DFT results

crystal, symmetry, functional, result, expt.
Ba3CaZn3, No. 63, DFT-r2SCAN, formation enthalpy -0.1 eV atom⁻¹, -
Ag4TeF10, I4/m, DFT-r2SCAN, distance between the nearest tellurium and fluorine atoms 2.19 Å; distance between the nearest silver and fluorine atoms 2.30 Å, -
TlMnF4·H2O, C2/c, r2SCAN+U, mean atomic volume 13 Å³/atom, volume = 12.66 Å³/atom (diffraction)
Cl2PdSe8, No. 61, r2SCAN+rVV10, density-of-states mass m_d* for holes 4.0 mₑ; 300 K effective density of valence-band states N_V 2e+20 cm⁻³; splitting of the top two valence bands 0.00 eV, -